Simulation summary

magnesium zinc oxide MgZn3O4 in P3m1, point defect H_i^{0}, supercell of 32 atoms / PBE+D4 / computed largest spacing between adjacent energy levels near the Fermi level 1.102 eV / computed highest occupied to lowest unoccupied eigenvalue gap 0.000 eV; vs experiment: MgZn3O4 (alloy, P63mc): band gap 3.83 eV (film, optical absorption)
ZrSiC2 in P3m1, Zr-site vanadium (site 3 of 3), 11.1% V substitution / PBE (remark: doubtful) / net magnetic moment of the simulation cell (spin only) 0.252 Bohr magnetons / maximum spin magnetic moment on a single atom 0.104 Bohr magnetons
intermetallic TaTiRu2 in P4/mmm, (110) facet, t_film = 4.4 Å / r2SCAN / work function Φ 4.34 eV
intermetallic TaNiAl2 in I-4m2, (100) facet, t_film = 5.7 Å / PET-OMat-S (machine-learned potential) / specific surface energy 1.86 J m⁻²
In5P3Sb2 in Imm2, (100) facet, t_film = 6.5 Å / r²SCAN+D3(BJ) / ionization potential 5.19 eV
calcium fluoride CaF2 in Pnma, (001) facet, t_film = 13.9 Å / PBE / electron affinity 1.02 eV
3R-WS2 in R3m, sheet, 5 layers / PBE+D3(BJ) / computed band gap 0.95 eV; vs experiment: WS2 (3-layer polytype, R3m): optical gap 1.7 eV (nanostructure, 2 layers, photoluminescence)
sodium molybdenum oxide NaMoO2 in R-3m, (11-20) facet, t_film = 5.7 Å / PBEsol / ionization potential 2.08 eV